formula & symmetry & theory & result & experiment \\
\hline
rhombohedral KPbFe2O3F3 & R32, No. 155 & r2SCAN+U & heat of formation -2.1 eV/atom & - \\
LiNbO3-type LiTaO3 & - & HSE & average volume per atom 11 Å3/atom & volume = 10.57 Å³/atom (293 K, diffraction) \\